| crystal | symmetry | case | functional | remark | result | experimental value |
|---|---|---|---|---|---|---|
| Pt3Ni7 | Amm2 | - | DFT (PBEsol) | - | net spin moment 0.56 μB per atom | - |
| orthorhombic Fr₃RbCu₄ | Pmmm | - | r2SCAN meta-GGA | - | length of lattice vector a 4.306 angstrom; b-axis lattice constant 6.103 angstrom; c-axis lattice parameter 12.18 angstrom; D_calc 5.234 g/cm3; average nearest-neighbor distance ⟨dNN⟩ 3.677 angstrom; smallest first-neighbour distance of copper 3.614 angstrom | - |
| orthorhombic Y₂LuZn₆Al₆ | Fmmm | - | DFT (PBEsol) | - | Debye characteristic temperature from elastic data 398.6 K | - |
| orthorhombic Ni₂Rh₂Al₅Si₃ | Fmm2 | - | r2SCAN meta-GGA | - | V/N 14.9 Å³ per atom | - |
| tetragonal Fe₂NiPt | P4/mmm | - | DFT-LDA | - | V/N 11.7 Å³ per atom | - |
| trigonal Ba₃FeSn₂O₉ | P3̄m1 | uniaxial strain ∥ [112̄0]: -1.6% | DFT (PBEsol) | - | density of states N(E) averaged over approximately EF ± 0.4 eV 0.160 states/eV per atom; spin polarisation near the Fermi level 6.96 %; maximum site-projected spin moment 3.152 Bohr magnetons; energy relative to the unstrained structure 2.296 meV atom⁻¹; axial stress under uniaxial loading (tensile positive) -3.260 GPa | - |
| tetragonal Pb₄Hf₃O₁₀ | I4/mmm | - | MACE-MPA-0 (machine-learned potential) | - | V/N 15.0 Å³ per atom | - |
| trigonal Nb₂Sn₂S₇Se | P3m1 | - | rev-vdW-DF2 | - | V/N 21.1 Å³ per atom | - |
| tetragonal Zr₃Sn | I4̄ | - | r2SCAN meta-GGA | - | V/N 23.5 Å³ per atom | Zr3Sn (Pm-3n): volume 22.31 Å³/atom (diffraction) |
| tetragonal Au₂WS₄ | I4̄2m | - | r2SCAN+rVV10 | - | C13 15.80 GPa; C33 27.91 GPa; C44 14.55 GPa; ν (Hill average) 0.243 | - |
| TlFeSe2 | C2/m | -1% uniaxial strain along [010] | MACE-MPA-0 (machine-learned potential) | not the ground state | V/N 25.4 Å³ per atom | unstrained TlFeSe2 (C2/m): volume 25.75 Å³/atom (diffraction) |
| orthorhombic Ta₃O₈ | Pmma | uniaxial strain ∥ [010]: +1.5% | r2SCAN+SOC | - | density of states N(E) averaged over approximately EF ± 0.4 eV 0.429 states/eV per atom | - |
| tetragonal Sr₂IrPtSi₂ | P4̄m2 | strained +3.6% in shear between [100] and [001] | r2SCAN meta-GGA | - | theoretical band gap 0.00 eV | - |
| triclinic C₆H₅BrN₂ | P1̄ | - | r2SCAN+D4 | - | V/N 12.3 Å³ per atom | - |
| trigonal TiCo₂IrSi₅ | P3m1 | under biaxial strain of -1% in the (0001) plane | r2SCAN meta-GGA | - | strain along the (0001) plane normal 1.232 % | - |
| CaMg5ZnCu | C2/m | - | HSE06 hybrid DFT | doubtful: it includes the strain energy of another functional's geometry | formation energy from the elements -0.07 eV atom⁻¹ | - |
| monoclinic C₂H₆Br₂SSe | P2₁/c | at p = 0.5 GPa | DD-r2SCANH | - | theoretical band gap 4.18 eV | - |
| rhombohedral AgIn | R3̄m | - | r2SCAN meta-GGA | - | D_calc 8.907 g/cm3; average nearest-neighbor distance ⟨dNN⟩ 2.971 angstrom; length of lattice vector a 3.214 angstrom; c-axis lattice parameter 13.92 angstrom; minimum nearest-neighbour distance for Ag 2.971 angstrom | - |
| tetragonal Fe₂Co₃Cu₃ | P4̄m2 | +2% uniaxial deformation along [110], cell otherwise fixed | DFT (PBEsol) | - | average nearest-neighbor distance ⟨dNN⟩ 2.478 angstrom; smallest first-neighbour distance of iron 2.462 angstrom; longest Fe–X distance (X = first-shell neighbor) 2.565 angstrom | - |
| monoclinic ScOCl | C2/m | - | HSE06+D3(BJ) | - | electron effective mass m* 2.89 mₑ | - |
| tetragonal Cu₈Ga | I4/mmm | uniaxial strain ∥ [001]: +2% | OFR2 | - | theoretical band gap 0.00 eV | - |
| monoclinic BaSr₂S₃ | C2/c | - | PBEsol+SOC | doubtful | electron effective mass m* 0.42 mₑ | - |
| hexagonal SrCuGa | P6₃/mmc | - | HSE06 hybrid DFT | - | formation energy from the elements -0.24 eV atom⁻¹ | - |
| rhombohedral BiOF | R3̄m | at p = 6 GPa | HSE06+BSE | - | EB of the lowest-lying direct exciton 0.392 eV; index of refraction n at a wavelength of 589 nm accounting for electron-hole attraction 2.336 | BiOF (zavaritskite, P4/nmm) at ambient pressure: refractive index 2.213 (at 589 nm) |
| trigonal PbHgS₂ | P3m1 | at p = 2 GPa | DFT-LDA | - | theoretical smallest valence-to-conduction band gap at the same k-point 0.871 eV | - |
| rhombohedral Cd₈SeTe₇ | R3m | - | r2SCAN meta-GGA | - | electron effective mass m* 0.10 mₑ | - |
| orthorhombic PbSnS₂ | Amm2 | under biaxial strain of -1% in the (001) plane | rSCAN | - | electron effective mass m* 0.22 mₑ | - |
| trigonal HfV₂SSe₅ | P3m1 | at the lattice parameters of HfZr₂SSe₅ | r2SCAN+D3(BJ) | - | net spin moment 0.24 μB per atom | - |
| monoclinic Ta₃Nb₇ | C2/m | - | r2SCAN+rVV10 | - | density of states N(E) averaged over approximately EF ± 0.2 eV 1.358 states/eV per atom | - |
| monoclinic BaAs₂H₈ | C2/m | - | PET-MAD-S 1.6+D3(BJ) (machine-learned potential) | doubtful: it relaxed to a cell whose proportions differ from the given one's by over 8%; without LO-TO splitting | highest optical phonon frequency at Γ 2191 cm^-1 | - |
| ZrTiNi2Si2 | P-4m2 | - | DFT (PBEsol) | - | minimum optical phonon frequency ω_min at the Γ point (imaginary modes negative) 163.5 cm^-1 | - |
| triclinic C₁₄H₁₂O₈S₄ | P1̄ | uniaxial strain ∥ [001]: +0.5% | DD-r2SCANH | - | theoretical smallest valence-to-conduction band gap at the same k-point 2.773 eV | - |